DFT results

| formula | space group | case | theory | remark | volume [Å3/atom] | lab value |
|---|---|---|---|---|---|---|
| Ga<sub>2</sub>AlP<sub>2</sub>As | I-4m2 | - | PET-OMat-S (machine-learned potential) | - | 22 | - |
| SnSi7 | R3 | - | DFT (LDA) | - | 19 | - |
| Sn<sub>2</sub>PtS<sub>6</sub> | C2/m | - | r2SCAN+rVV10 | - | 22 | - |
| 10H-SiC | P3m1 | at 12 GPa | DFT-PBEsol | - | 10 | SiC (P3m1) at ambient pressure: volume 10.34 Å³/atom (diffraction) |
| SrLaAgCu | F-43m | - | DFT-r2SCAN | - | 27 | - |
| Pb2HgO2Cl2 | C2/m | - | DFT-r2SCAN | - | 22 | - |
| YNbN<sub>2</sub> | P6<sub>3</sub>/mmc | +3% biaxial strain in the (0001) plane | DFT-HSE06 | - | 13 | - |
| Cd<sub>2</sub>Zn<sub>2</sub>S<sub>3</sub>Se | Cmm2 | +3.6% uniaxial strain along [010] | DFT-PBEsol | - | 23 | - |
| Ti<sub>2</sub>CN | I4<sub>1</sub>/amd | - | HISS | - | 10 | - |
| ScZr<sub>4</sub> | I4/m | - | HSEsol | - | 23 | - |
| Ba₂ScRuO₆ | Fm3̄m | - | DFT-PBEsol | not the ground state | 13 | - |
| Y<sub>2</sub>Cu<sub>2</sub>Ga | Cmmm | - | HSEsol | - | 20 | - |
| Fe<sub>2</sub>Ga<sub>2</sub>S<sub>5</sub> | P-3m1 | - | r2SCAN+rVV10 | not the ground state | 19 | - |
| MgScPtAg | F-43m | - | DFT (LDA) | - | 17 | - |
| Ca<sub>2</sub>PdNiZn | Imm2 | at 5 GPa | PET-MAD-S 1.6 (machine-learned potential) | - | 19 | - |
| Ta3Rh5 | Cmmm | -0.8% biaxial strain in the (001) plane | DFT-HSE06 | - | 15 | - |
| ZnIn2SiN4 | I-42m | - | DFT-r2SCAN | - | 13 | - |
| Pb<sub>6</sub>S<sub>5</sub>Se | C2/m | - | DFT-r2SCAN | - | 27 | - |
| Sc<sub>2</sub>GaN<sub>3</sub> | C2/m | - | DFT-PBEsol | - | 11 | - |
| MgBeSe2 | P-4m2 | - | LAK | - | 22 | - |
| BaHgSe<sub>2</sub> | Amm2 | -1% uniaxial strain along [100] | DFT-PBEsol | - | 30 | unstrained BaHgSe2 (Pmc21): volume 30.76 Å³/atom (153 K, diffraction) |
| TlInS | Cmcm | -1.6% biaxial strain in the (001) plane | DFT-r2SCAN | - | 28 | - |
| LaFClI | R3m | +1.5% biaxial strain in the (0001) plane | rVV10 | - | 28 | - |
| RuMn | R-3m | - | PET-OMat-S (machine-learned potential) | not the ground state | 13 | - |
| CaBe2PAs | I4mm | - | PBEsol+D3(BJ) | - | 15 | - |
| BiSb3S4Te2 | Cm | +2% uniaxial strain along [010] | MACE-MPA-0+D3(BJ) (machine-learned potential) | - | 27 | - |
| WV3N4 | Pmm2 | - | MACE-MPA-0 (machine-learned potential) | - | 9 | - |
| Ga<sub>5</sub>Al<sub>3</sub>P<sub>5</sub>As<sub>3</sub> | P3m1 | - | DFT-r2SCAN | - | 21 | - |
| MgHfPd<sub>2</sub> | Fm-3m | +1% biaxial strain in the (111) plane | r2SCAN-L | - | 17 | - |
| Mg2GeO4 | Fd-3m | +3% uniaxial strain along [001] | vdW-DF2 | - | 11 | unstrained Mg2GeO4 (Fd-3m): volume 10.01 Å³/atom (diffraction) |
| LiYS<sub>2</sub> | R-3m | - | PET-OMAD-S (machine-learned potential) | - | 20 | - |
| SiC<sub>2</sub>P<sub>4</sub> | Pn-3m | - | PET-MAD-S 1.6 (machine-learned potential) | - | 50 | - |